Simulation summary

| compound | symmetry | case | functional | remark | result | expt. |
|---|---|---|---|---|---|---|
| LiGaO2 | Pna21 | - | DFT-r2SCAN | - | bulk modulus K 98 GPa | - |
| B1 strontium sulfide | - | geometry: r2SCAN-rVV10 | DFT-r2SCAN | - | optical permittivity ε_opt 4.29 | electronic permittivity 4.4 (rock-salt) |
| rock-salt BaSe | Fm-3m | - | B3LYP | without LO-TO splitting | maximum zone-center phonon frequency (no LO-TO splitting) 98 1/cm | highest zone-centre phonon 100 cm⁻¹ (infrared reflection TO mode) |
| Fe₃Al₂Si₄ | Cmcm | - | DFT-PBE | - | cell parameter a 3.654 Å; lattice parameter b 12.221 Å; c 10.078 Å | a = 3.669, b = 12.385, c = 10.147 Å (293 K, diffraction, on the paper's own axes) |
| A15 Nb3Al | Pm-3n | - | vdW-DF3-opt2 | - | magnetic moment per atom 0.00 Bohr magnetons per atom | - |
| 3C-SiC | F-43m | - | BLYP | - | computed band gap 1.73 eV | band gap 2.39 eV (3C, 298 K) |
| NaCl-type ytterbium telluride | - | - | r2SCAN+D3 | - | cell volume per atom 30.1 Å^3/atom | volume 32.31 Å³/atom (diffraction) |
| phenakite-type FLiBe | - | - | PET-OMat (a learned potential that was trained on PBE), at its own relaxed structure and not DFT's | - | cell volume per atom 11.2 Å^3/atom | volume 10.82 Å³/atom (diffraction) |
| chromium(III) oxychloride | Pmmn | - | optB86b-vdW | - | spin magnetic moment μS on the chromium atom 2.35 μB | - |
| gamma-Ni₃₁Si₁₂ | - | - | BEEF-vdW | - | E_f -0.46 eV/atom | formation enthalpy -1850 kJ/mol |
| thallium vanadium sulfide | I4̄3m | - | B3LYP | - | cell volume per atom 30.3 Å^3/atom | volume 26.41 Å³/atom (diffraction) |
| SnGeS3 | P21/c | - | r2SCANh | - | cell parameter a 7.547 Å; lattice parameter b 10.834 Å; c 6.832 Å; beta 106.21 ° | b = 10.22, c = 6.873 Å (on the paper's own axes) |
| rock-salt tin telluride | - | - | BLYP | - | rigidity modulus μ of the isotropic aggregate 23.6 GPa; polycrystalline elastic modulus E 57.1 GPa; Poisson's ratio (polycrystalline average) 0.210; C11 86.1 GPa; C12 6.2 GPa; C13 6.2 GPa | shear modulus 20.8 GPa (isotropic average of measured elastic constants), Young's modulus 51.2 GPa (ultrasonic pulse echo), Poisson's ratio 0.3 (ultrasonic pulse echo), C11 112.5 GPa (298 K), C12 2.1 GPa (298 K) |
| Sc₃CrO₆ | R3̄ | - | HSEsol | in its own antiferromagnetic order | magnetic moment per atom 0.00 Bohr magnetons per atom | - |
| ScAg₂ | I4/mmm | - | BEEF-vdW | - | cell parameter a 3.594 Å; c 9.074 Å | a = 3.519, c = 8.992 Å (MoSi2 type) |
| α-ThSi2-type lanthanum disilicide | - | - | r2SCANh | - | computed band gap 0.00 eV | band gap 0 eV (a metal, no gap) |
| olivine cobalt orthosilicate | - | - | r2SCAN0 | - | characteristic Debye temperature Θ 567 K | Debye temperature 551 K (300 K, from elastic constants, derived from measured elastic moduli at T) |
| silver molybdate | Fd3̄m | - | r2SCANh | - | computed smallest direct gap 3.33 eV | optical gap 3.38 eV (the highest of five samples, the lowest being 3.30 eV, at an unstated temperature, by diffuse reflectance, on a powder) |
| calcium tungstate | I4₁/a | - | revPBE+D3 | - | maximum phonon frequency at Γ with the non-analytical term correction 899 1/cm | - |
| LBO (lithium triborate) | - | - | PBE+D3 | - | cell parameter a 8.388 Å; lattice parameter b 7.360 Å; c 5.227 Å | a = 8.511, b = 7.411, c = 5.173 Å (298 K, diffraction, on the paper's own axes) |
| L12 ScRh₃ | - | - | DFT-HSE06 | - | cell volume per atom 14.7 Å^3/atom | volume 14.83 Å³/atom (diffraction) |
| spinel manganese ferrite | Fd3̄m | - | PBE0 | - | C33 234 GPa; C44 89.4 GPa; C66 89.4 GPa | - |
| BaFeSi4O10 | P4/ncc | - | PBE+D3 | D3 may have made this false; in its own antiferromagnetic order | magnetic moment per atom 0.00 Bohr magnetons per atom | - |
| ZrSeS | P3m1 | - | PBE0 | - | cell volume per atom 27.1 Å^3/atom | - |